Computed values

[rev-vdW-DF2] Cu₃Ge (copper germanide) in Pm3̄m: density of states within about 0.2 eV of the Fermi level = 0.331 states/eV per atom, mean Fermi velocity = 9.562 10⁵ m/s
[r2SCAN+SOC] MoS3 in Imma, +2% biaxial strain in the (001) plane: density of states within about 0.2 eV of the Fermi level = 0.631 states/eV per atom, energy relative to the unstrained cell = 8.798 meV/atom, mean in-plane stress, positive in tension = 3.727 GPa
[r2SCAN] ordered Mg₀.₅Hg₀.₅S in Pmmn: density = 6.122 g/cm³, mean distance to the nearest neighbour = 2.621 Å, lattice constant a = 3.837 Å, lattice constant b = 5.264 Å, lattice constant c = 7.762 Å, mean distance from the Hg site to its 6 nearest neighbours = 2.763 Å
[PET-OMAD-S (machine-learned potential)] TiRuAl2 in P4/mmm: volume = 14.7 Å³/atom
[r2SCAN] NaSnP in R3m: density = 3.689 g/cm³, mean distance to the nearest neighbour = 2.722 Å, lattice constant a = 3.881 Å, lattice constant c = 17.88 Å, mean distance from the Na site to its 3 nearest neighbours = 2.967 Å
[PBEsol] MgTa₂O₆ (magnesium tantalate) in C2/m: lowest optical phonon at the zone centre (negative if imaginary) = -93.76 cm⁻¹, mean electronic relative permittivity = 4.161, long-wavelength refractive index (mean over directions) = 2.040; vs experiment: MgTa2O6 (P42/mnm): refractive index 2.07 (in the basal plane, direct focusing in a polarizing microscope)
[HSE06] ordered MoGe₀.₂₅Si₁.₇₅ in Pmm2: density of states within about 0.4 eV of the Fermi level = 0.062 states/eV per atom
[r2SCAN] Pd₇In in I4/mmm (remark: without LO-TO splitting): top optical phonon = 208 cm-1
[PBEsol] Ti₃Sn in Pm3̄n: bulk modulus = 124 GPa
[r2SCAN] La₃CuGe₃ in Imm2: lattice constant a = 4.191 Å, lattice constant b = 4.469 Å, lattice constant c = 18.68 Å, density = 6.626 g/cm³, mean distance to the nearest neighbour = 2.751 Å, shortest distance from Ge to its first shell of neighbours = 2.360 Å
[r2SCAN] K₂AcLaS₄ in P2/m: static permittivity = 11.7
[optB88-vdW] CaCoRuGe₂ in I4̄m2: volume = 17.6 Å³/atom
[PBEsol] Ni2In2SnSb in P-4m2, on the lattice of Au2In2SnSb: mean distance to the nearest neighbour = 2.844 Å, mean distance from the Ni site to its 8 nearest neighbours = 2.878 Å
[HSE06] BaSrBiVO6 in R3: theoretical smallest direct gap = 3.184 eV
[PBEsol] K₄OI₂ in I4/mmm (remark: without LO-TO splitting): top optical phonon = 280 cm-1
[PBEsol] Mg2CdZn2S5 in I-4m2, -1.5% biaxial strain in the (001) plane: static permittivity = 8.1
[r2SCAN] Hf₂Ta₃Pt in R3̄m: lowest optical phonon at the zone centre (negative if imaginary) = 82.93 cm⁻¹
[PBEsol] MnMo₄ in R3̄m (remark: not the ground state): lowest optical phonon at the zone centre (negative if imaginary) = 152.6 cm⁻¹
[OFR2] Cu₃In₂Ge in P6/mmm: energy of formation = 0.05 eV/atom
[SCAN+rVV10] ordered In₀.₅Ga₀.₅S₀.₇₅Te₀.₂₅ in Cm: energy of formation = -0.60 eV/atom
[PET-OMat-S (machine-learned potential)] La₃Y₃InGa₂Ge₃ in C2 (remark: without LO-TO splitting): top optical phonon = 183 cm-1
[r2SCAN] VSe (vanadium monoselenide) in P6₃/mmc, (0001) in-plane biaxial strain of -0.8% (remark: not the ground state): lowest optical phonon at the zone centre (negative if imaginary) = 153.2 cm⁻¹
[DD-r2SCANH] Sc₃CuO₆ in P1̄, (010) in-plane biaxial strain of +1.5%: theoretical band gap = 2.23 eV
[r2SCAN] La₄P₃Se in I4/mmm, lattice parameters set to Y₄P₃Se values: mean distance to the nearest neighbour = 2.830 Å, mean distance from the La site to its 6 nearest neighbours = 2.848 Å
[r2SCAN] RbIn₂IBr₂ in I4/mmm: highest zone-centre vibration of the computed cell = 118.2 cm⁻¹
[HSE06] TaNb2Ti2Mo in Cmmm: energy of formation = 0.05 eV/atom
[PBEsol] WRuCu₂ in Amm2: volume = 13.0 Å³/atom
[PET-OMat-S (machine-learned potential)] RbTlS2 in P-6m2: volume = 33.7 Å³/atom
[r2SCAN] BeZn2Se3 in P3m1: theoretical smallest direct gap = 2.485 eV
[SevenNet-l3i5 (machine-learned potential)] ordered Sr₀.₂₅Ca₀.₇₅ClBr in Cm: shear modulus (Hill average) = 9.39 GPa, Young's modulus (Hill average) = 24.20 GPa, highest zone-centre vibration of the computed cell = 215.1 cm⁻¹, energy of mixing from SrClBr and CaClBr in the P21/m structure = 3.369 meV/atom, Poisson's ratio (Hill average) = 0.289, longitudinal speed of sound in a polycrystal = 3.234 km/s
[PBEsol+SOC] ordered Zn₀.₂₅Hg₀.₇₅Te in R3m: theoretical band gap = 0.00 eV
[GFN1-xTB (tight binding)] ZrS₃ (zirconium trisulfide) in P2₁/m, uniaxial [100] strain of +2.25%, laterally clamped (remark: doubtful: it relaxed to a cell whose proportions differ from the given one's by over 8%; without LO-TO splitting): top optical phonon = 497 cm-1; vs experiment: unstrained ZrS3 (monoclinic ZrS3 type, P21/m): highest zone-centre phonon 527 cm⁻¹ (Raman spectroscopy)